{"formula": "cadmium chloride", "sg": "R-3m, No. 166", "xc": "r2SCAN meta-GGA", "energy required to separate the solid into free neutral atoms [eV per atom]": 2.58, "lab value": "cohesive energy = 2.576 eV per atom (CdCl2 type)"}
{"formula": "chalcopyrite silver gallium selenide", "sg": "I-42d, No. 122", "xc": "vdW-DF3-opt2", "theoretical energy gap [eV]": 0.12, "lab value": "band gap = 1.8 eV"}
{"formula": "UB2", "sg": "P6/mmm", "xc": "HSE06+D3", "mean atomic volume [A^3/atom]": 10.6, "lab value": "volume = 11.28 Å³/atom (diffraction)"}
{"formula": "chromium(III) fluoride", "sg": "R-3c, No. 167", "xc": "DFT (PBEsol)", "Cr spin moment [μB]": 2.28, "lab value": "ordered moment = 3 μB (rhombohedral VF3 type, for Cr, neutron diffraction)"}